At the HSE level, Pb3F5I (space group Cmc21) (at 4.5 GPa) shows a calculated band gap of 4.1 eV.

At the SevenNet-l3i5+D3(BJ) (machine-learned potential) level, HfSi5C6 (space group P3m1) (remark: without LO-TO splitting) shows an ω_max(Γ) of 878 cm⁻¹.

According to LDA, RbScSiO4 (space group P63) has a calculated band gap of 4.0 eV.

At the GGA-PBEsol level, WSnO4 (space group Pnna) shows a maximum first-shell Sn–neighbour separation r_max of 2.352 angstrom.

At the LDA level, La2NiSiS6 (space group P4/mmm) shows a N(E) within ~0.2 eV of EF of 0.325 states/eV per atom.

According to rev-vdW-DF2, NiBrI (space group R3m) has a unit cell dimension a of 3.797 angstrom, a unit-cell edge length c of 18.35 angstrom, a ρ of 5.774 g cm⁻³, a mean nearest-neighbour (NN) spacing of 2.618 angstrom, a shortest Ni–neighbor distance in the first coordination shell of 2.590 angstrom and a maximum first-shell Ni–neighbour separation r_max of 2.673 angstrom.

At the r²SCAN level, BaFe2SnO6 (space group P4/mmm) (on the lattice of PbFe2SnO6) (remark: doubtful) shows a N(E) within ~0.2 eV of EF of 0.352 states/eV per atom.

At the GGA-PBE level, Pd8In2Se (space group P4/mmm) shows a V/N of 17 A^3/atom.

At the r²SCAN level, SrMgOsO4 (space group I4mm) shows a V/N of 13 A^3/atom.

According to GGA-PBE, Cd3Sn3SSe5 (space group P3m1) (remark: doubtful) has a directional harmonic mean hole mass ⟨1/mh*⟩⁻¹ of 0.721 mₑ.

At the PET-OMat-S (machine-learned potential) level, TaGeC2 (space group P3m1) shows a C44 of 48.35 GPa, an isotropic Poisson ratio (VRH) of 0.317, a longitudinal wave velocity of the polycrystalline aggregate of 5.629 km/s, an aggregate shear-wave velocity VS of 2.913 km/s and a Debye temperature (elastic) of 409.9 K.

According to PBE+U, Cd2Mn2Nb2O9 (space group P-3c1) has a V/N of 13 A^3/atom.

According to GW (G0W0@PBE), SnPtS4 (space group C2/m) (+3% biaxial strain in the (001) plane) has a calculated minimum vertical band gap of 1.922 eV.

At the PW91 level, ZnSnS2 (space group Pmm2) shows a V/N of 22 A^3/atom.

At the GGA-PBE level, SrHfBi2Sb4 (space group P4/mmm) (+1% biaxial strain in the (001) plane) (remark: doubtful: it includes the strain energy of another functional's geometry) shows a strain energy per atom of -0.989 meV per atom.

According to PET-OMat-S (machine-learned potential), Mn5Fe5B4Si2 (space group Cm) (-2% biaxial strain in the (001) plane) has a V/N of 10 A^3/atom.

At the GGA-PBEsol level, ordered Ge0.2Sn0.8 (space group R-3m) shows a V/N of 32 A^3/atom.

When CoPt (P4/mmm) is measured, the net moment is 1.2 μB/atom. At the LAK level, L10 CoPt (space group P4/mmm) shows a magnetization M of 1.2 μB/atom.

At the GGA-PBE level, CrCuTe2 (space group P4/mmm) shows a spin polarization near EF of 40.23 % and a max. atomic spin moment ms of 3.412 μB.

At the PET-MAD-S 1.6 (machine-learned potential) level, NaBiSe2 (space group R-3m) shows a frequency of the lowest Γ-point optical mode (negative values denote imaginary frequencies) of 65.83 cm⁻¹.

According to PET-OMat-S+D3(BJ) (machine-learned potential), ordered Sb2S1.5Te1.5 (space group C2/m) (+2% biaxial strain in the (001) plane) has a V/N of 29 A^3/atom.

When unstrained TiO2 (tetragonal) is measured, the band gap is 3.05 eV. According to GW (G0W0@PBE), titanium dioxide (space group P42/nmc) (on the lattice of HfO2) has a calculated band gap of 2.8 eV.

At the HSEsol level, ordered Sc0.5Al0.5N (space group C2/m) (+4.5% shear strain between [010] and [100]) shows a calculated band gap of 1.8 eV.

At the GGA-PBE level, ordered Ti0.5Zr0.5Ge (space group Cmmm) (at 5 GPa) shows a N(E) within ~0.2 eV of EF of 0.510 states/eV per atom and a mean Fermi velocity ⟨vF⟩ of 3.410 10⁵ m/s.

According to PBE+D3(BJ), W2Mo2S3Se5 (space group P3m1) (at 6 GPa) has a relative volume change of -7.862 %.

According to GGA-PBEsol, VSi3 (space group Pm-3n) (on the lattice of VGe3) has a N(E) within ~0.2 eV of EF of 0.578 states/eV per atom, a spin polarization near EF of -55.12 % and a max. atomic spin moment ms of 1.203 μB.

At the PET-OMat-S (machine-learned potential) level, ordered ZnSiSe1.5Te1.5 (space group Cm) (remark: doubtful: it includes the strain energy of another functional's geometry) shows a formation energy of -0.2 eV/atom.

According to GGA-PBE, V13Co3 (space group P4/mmm) has a N(E) within ~0.4 eV of EF of 1.071 states/eV per atom.

At the GGA-PBEsol level, ScGaAlN3 (space group Imm2) (on the lattice of ScInAlN3) shows a mean nearest-neighbour (NN) spacing of 2.132 angstrom and a mean Ga-site bond distance (CN = 6) of 2.215 angstrom.

At the r²SCAN level, TaTiRu2 (space group P4/mmm) (+4.5% shear strain between [110] and [001]) shows a mean nearest-neighbour (NN) spacing of 2.659 angstrom, a shortest Ru–neighbor distance in the first coordination shell of 2.659 angstrom and a maximum first-shell Ru–neighbour separation r_max of 2.740 angstrom.

At the GW (G0W0@PBE) level, Sc3AlO6 (space group R3) (on the lattice of Ga3AlO6) shows a calculated band gap of 7.1 eV.

At the RPBE level, Li6CdCl8 (space group Fm-3m) (remark: doubtful) shows a directional harmonic mean hole mass ⟨1/mh*⟩⁻¹ of 1.832 mₑ.